* monoclinic lithium orthoborate in No. 14: PBEsol electronic permittivity 2.69
* orthorhombic copper germanate: PBE0 electronic permittivity 3.18 [measured: electronic permittivity = 3.5 (along x, axis labelled x in source)]
* rock-salt cadmium oxide: HSE06+D3 electronic permittivity 5.11 [measured: electronic permittivity = 6.2 (rock salt)]
* LiBa4Ta3O12 in P63mc: revPBE+D3 electronic permittivity 4.65
* orthoferrite YFeO3: PBEsol electronic permittivity 14.9
* orthorhombic NaV2O5 in No. 59: RPBE electronic permittivity 6.30 [measured: electronic permittivity = 4.9 (single crystal, along a, 300 K, oscillator fit to infrared reflectivity)]
* Bi2MoO6 in P21/c: HSE06 electronic permittivity 4.59
* rock-salt lithium chloride in No. 225: RPBE electronic permittivity 2.81 [measured: electronic permittivity = 2.75]
* orthorhombic CsPbBr3 in Pnma, on the r2SCAN+D4 structure: r²SCAN electronic permittivity 4.04
* triclinic potassium dimolybdate in No. 2: r²SCAN electronic permittivity 3.14
* seligmannite (PbCuAsS3): PBE0 electronic permittivity 7.14
* double perovskite lanthanum magnesium titanate: LDA electronic permittivity 5.28
* tetragonal lithium tetraborate in No. 110: r²SCAN electronic permittivity 2.51
* tetragonal zirconia in No. 137: revPBE+D3 electronic permittivity 5.49 [measured: electronic permittivity = 4.9 (tetragonal, orientation average)]
* orthorhombic strontium thiogallate in No. 70, on the r2SCAN+D4 structure: r²SCAN electronic permittivity 4.89
* cubic sodium tungstate: PBEsol electronic permittivity 2.87